Computed values

We ran optB88-vdW on karelianite (V<sub>2</sub>O<sub>3</sub>) and found that its isotropic shear modulus is 97.8 GPa, its isotropic Young's modulus is 254 GPa, its isotropic Poisson's ratio is 0.301, its elastic constant C11 is 306 GPa, its elastic constant C12 is 135 GPa and its elastic constant C13 is 176 GPa. Experiment gives V2O3 (R-3c) a shear modulus of 80.18 GPa (α-Al2O3 type (trigonal), single crystal, 273 K, Hill average, ultrasonic pulse), a Poisson's ratio of 0.294 (α-Al2O3 type (trigonal), single crystal, 298 K, Hill average, ultrasonic pulse), a C11 of 265 GPa (high-temperature metallic phase, 298 K), a C12 of 71 GPa (trigonal, single crystal, 293 K, ultrasonic) and a C13 of 148 GPa (trigonal, single crystal, 293 K, ultrasonic).

When zircon DyVO<sub>4</sub> is calculated with r2SCAN, the isotropic shear modulus is 53.9 GPa, the isotropic Young's modulus is 144 GPa, the elastic constant C11 is 259 GPa, the elastic constant C12 is 52.0 GPa, the elastic constant C13 is 91.3 GPa and the elastic constant C33 is 324 GPa. Measurements on it find a C11 of 242 GPa and a C12 of 50 GPa.